First-principles data

formula & space group & case & method & remark & mean atomic volume [Å³/atom] & experiment \\
\hline
Al5GaP5As & Cm & biaxially strained by -2% in the (001) plane & GFN1-xTB (tight binding) & - & 21.0 & - \\
Ba4SeS2Te & Pmmm & - & PBEsol & - & 35.2 & - \\
Pt2CsFr3H4 & Amm2 & - & PBEsol & - & 25.7 & - \\
TiNBr & R-3m & - & LDA & - & 15.4 & TiNBr (Pmmn): volume = 18.26 Å³/atom (diffraction) \\
RhKF6 & R-3 & - & PET-OMat-S (machine-learned potential) & doubtful & 15.9 & - \\
NiCN2 & R-3m & - & r2SCAN+rVV10 & - & 9.7 & NiCN2 (P63/mmc): volume = 9.98 Å³/atom (293 K, diffraction) \\
PtAg2Au & P4/mmm & - & r2SCAN & - & 16.7 & - \\
Cs3ClBr2 & P-3m1 & - & vdW-DF3-opt2 & - & 44.7 & - \\
CePdGa6 & P4/mmm & - & SevenNet-l3i5 (machine-learned potential) & - & 19.2 & - \\
PdTa & P4/nmm & -0.8% [100] uniaxial strain & MS-B86bl & - & 16.2 & - \\
ZnNiBaH6 & P-6m2 & - & r2SCAN & - & 10.2 & - \\
Al2Mo3Nb2Ta & C2 & - & SevenNet-l3i5 (machine-learned potential) & - & 16.5 & - \\